Task: estimate the r2SCAN result for a Cs<sub>2</sub>NH<sub>5</sub>(010) slab in Cm, No. 8 (10.9-Å-thick slab).
Answer: ionization energy 3.22 eV

Q: What does HSE06 give for a V<sub>2</sub>Sn(100) slab in I4/mmm, No. 139 (4.8-Å-thick slab)?
A: The computed band gap is 0.00 eV.

Q: What does r2SCAN+rVV10 give for a CrGeO<sub>4</sub>(110) slab in I4<sub>1</sub>md, No. 109 (4.4-Å-thick slab)?
A: The net moment is 0.33 μB/atom.

Task: estimate the PBEsol result for Mg substituting for Ni in ZrNi2Si2 in I4/mmm (1 in 10).
Answer: substitution energy 1.87 eV

Q: What does r2SCAN+rVV10 give for Fe substituting for Mn in Na2MnTeO6 in R3 (1 in 4)?
A: The substitution energy is 2.53 eV.

Q: What does r2SCAN give for a neutral Ag vacancy (next to 4 Ag and 8 Al) in Ag4Al5 in C2/m (27-atom cell)?
A: The density of states within about 0.4 eV of the Fermi level is 0.288 states/eV per atom.

Q: What does SOGGA give for a Sc<sub>5</sub>SnTe<sub>5</sub>(100) slab in C2/m, No. 12 (18.4-Å-thick slab)?
A: The work function is 3.89 eV.

Q: What does OFR2 give for L12 titanium trialuminide in Pm-3m, No. 221?
A: The density of states within about 0.4 eV of the Fermi level is 0.548 states/eV per atom.

Task: estimate the HSE06 result for a LaPt<sub>4</sub>Zn<sub>2</sub>Al(10-10) slab in R-3m, No. 166 (4.9-Å-thick slab) (remark: doubtful: it includes the strain energy of another functional's geometry).
Answer: surface energy 1.33 J/m2

Task: estimate the r2SCAN result for Ti13Mo13Si2C24 in R3 (close pair).
Answer: lattice constant a 11.00 Å, lattice constant c 15.89 Å and shortest distance between the two Si atoms 2.327 Å

Q: What does HSE06 give for a BaMgS<sub>2</sub>(100) slab in Pmmn, No. 59 (12.5-Å-thick slab)?
A: The computed smallest direct gap is 3.559 eV.

Q: What does r2SCAN+D3(BJ)-ATM give for hafnium trisulfide in P2<sub>1</sub>/m, No. 11?
A: The computed widest gap near the Fermi level is 1.443 eV and the computed gap between filled and empty levels is 1.443 eV.
In experiments on HfS3 (P21/m), the band gap is 2.45 eV (monoclinic P2_1/m, single crystal, UV-VIS absorption).

Task: estimate the PET-OMAD-S (machine-learned potential) result for Ti6SnSb2 in P-62m.
Answer: shear modulus (Hill average) 34.76 GPa, Young's modulus (Hill average) 94.59 GPa, elastic constant C11 170.3 GPa, elastic constant C12 92.66 GPa, elastic constant C13 102.4 GPa and elastic constant C33 111.8 GPa

Task: estimate the rVV10 result for V substituting for Ta (site 4 of 4) in Ta4MoS10 in R3m (8.33% V) (remark: doubtful).
Answer: density of states within about 0.4 eV of the Fermi level 0.498 states/eV per atom, spin polarisation near the Fermi level -3.56 % and net spin moment of the cell 2.375 μB

Q: What does PBEsol give for neutral antisite Ti on the Al sublattice (TiAl) in Ti<sub>2</sub>ZnAl in P4/mmm, No. 123 (cell size N<sub>atoms</sub> = 32)?
A: The density of states within about 0.4 eV of the Fermi level is 0.999 states/eV per atom.

Q: What does SevenNet-0 (machine-learned potential) give for a neutral fluorine-site vacancy (V(F)) (3-fold site) in LiCaUF8 in I-4 (33-atom cell, from the pure elements)?
A: The defect formation energy is 3.35 eV.

Task: estimate the MACE-MPA-0 (machine-learned potential) result for Fe3Al2Si in P63/mmc.
Answer: lowest optical phonon at the zone centre (negative if imaginary) 97.46 cm⁻¹

Q: What does LDA give for a sheet of ZrTiSe2Te2?
A: The work function is 5.31 eV.

Q: What does TM give for a neutral Pd vacancy (VPd) in BaPd<sub>2</sub>Al<sub>9</sub> in P6/mmm, No. 191 (24-atom supercell, elemental reference states) (remark: doubtful: it includes the strain energy of another functional's geometry)?
A: The defect formation energy is 1.88 eV.

Task: estimate the r2SCAN result for Zn substituting for In in Y2IrIn in P4/mmm (1 in 8).
Answer: density of states within about 0.4 eV of the Fermi level 0.521 states/eV per atom

Task: estimate the HSE06 result for a neutral Fe vacancy in MnFe2Co3Ni6 in P2/m (24-atom cell, from the pure elements) (remark: doubtful: it includes the strain energy of another functional's geometry).
Answer: defect formation energy 1.78 eV

Q: What does PBEsol give for ordered Ga<sub>0.5</sub>Al<sub>1.5</sub>NAs in Pm, No. 6?
A: The density of states within about 0.4 eV of the Fermi level is 0.058 states/eV per atom.

Task: estimate the r2SCAN result for Au substituting for Mg in MgTiF6 in R-3 (1 in 4).
Answer: net spin moment of the cell 1 μB and largest spin moment on one atom 0.676 μB

Q: What does PBEsol give for ordered CdSnSe<sub>0.25</sub>S<sub>1.25</sub>Te<sub>0.5</sub> in I4mm, No. 107 (remark: doubtful: the cell and its end members may not have kept one structure)?
A: The energy of mixing from Cd2Sn2Se3Te and Cd2Sn2S3Te in the P4mm structure is 6.007 meV/atom.